Simulation summary

According to r²SCAN0, PbSiO$_3$ [P2/c] has a calculated least direct gap of 5.20 eV.
At the vdW-DF-cx level, K$_2$CeP$_2$O$_8$ [I4$_1$/amd] shows a calculated least direct gap of 1.56 eV. In experiments on K2CeP2O8 (P21/c), the band gap is 2.46 eV (optical absorption).
At the hybrid DFT (HSE06) level, zircon-type VHoO$_4$ (remark: 4f levels left out) shows a calculated least direct gap of 4.58 eV. When VHoO4 (I41/amd) is measured, the band gap is 3.79 eV (optical absorption).
According to vdW-DF-cx, InBr [Cmcm] has a calculated least direct gap of 1.09 eV. In the lab, InBr (Cmcm) shows a smallest direct gap of 2.33 eV (2 K, polarised reflection).
At the HISS level, CsB$_3$O$_5$ [P2$_1$2$_1$2$_1$] (single point on the r2SCAN geometry) shows a calculated least direct gap of 8.16 eV. Experimentally, CsB3O5 (P212121) has an optical gap of 7.42 eV (absorption edge).
At the RPBE level, monoclinic ZrLi$_2$O$_3$ shows a calculated least direct gap of 3.97 eV. In the lab, ZrLi2O3 (C2/c) shows a smallest direct gap of 5.5 eV (powder, UV-vis diffuse reflectance).
According to G0W0@HSE06, Mo$_4$Y$_2$O$_{15}$ [P2$_1$/c] (single point on the r2SCAN geometry) has a calculated least direct gap of 6.18 eV.
At the G0W0@r²SCAN level, NaInTe2 [I4/mcm] (on the r2SCAN+rVV10 structure) shows a calculated least direct gap of 1.88 eV.